Computed values

Calculations on Li2 O6 Te1 Ti1 (space group Pnn2) with HSE06 yield a calculated minimum direct band gap of 4.23 eV. In the lab, Li2 O6 Te1 Ti1 (Pnn2) shows a band gap of 3.67 eV.
Calculations on Be2 Ir3 Si1 (space group P-3m1) with r2SCAN yield a density ρ of 15.01 g/cm^3, an energy relative to competing phases of -25 meV per atom, a cohesive energy (E_coh) of 6.36 eV atom⁻¹ and a density of states at the Fermi level of 0.14 per eV per atom.
Calculations on delta-NiIn (space group Pm-3m) with r2SCAN yield an average energy of a set of vacancies of 0.08 eV.
With r2SCAN+rVV10, we obtain for dinickel phosphide (space group P-62m) a calculated E_gap of 0.00 eV. Experimentally, Ni2P (P-62m) has a band gap of 0 eV (metallic, no gap).
Calculations on Ir1 Mg1 O8 Sb1 Sn1 Zn1 (space group P212121) with HSE06 yield a calculated E_gap of 1.85 eV.
With DD-r2SCANH with spin-orbit coupling, we obtain for zinc metaphosphate (space group C2/c) an Eg^dir − Eg (DD-r2SCANH) of 0.00 eV.
Calculations on the (010) facet of calcium ferrate(IV) (space group P21/c) with r2SCAN yield a surface energy γ of 1.01 J/m².
With HSE06, we obtain for half-Heusler TaIrSn a calculated E_gap of 1.61 eV. In experiments on it, the optical gap is 2.4 eV (diffuse reflectance).
Calculations on Ni9 Si1 (space group Cmmm) with r2SCAN yield an average volume per atom of 10.5 Å^3/atom.
Calculations on the (112) surface of MgIn2SnN4 (space group I-4) with r2SCAN+rVV10 (remark: may be polar) yield a surface energy γ of 2.07 J/m².
With DD-RSH-CAM with spin-orbit coupling, we obtain for F9 K8 O6 Ta2 Tl3 (space group I4mm) a calculated E_gap of 4.73 eV.
Calculations on the (103) Cu1 Ni2 Si1 Zn2 surface (space group P4/mmm) (spin-paired calculation) with r2SCAN yield a work function φ of 4.90 eV.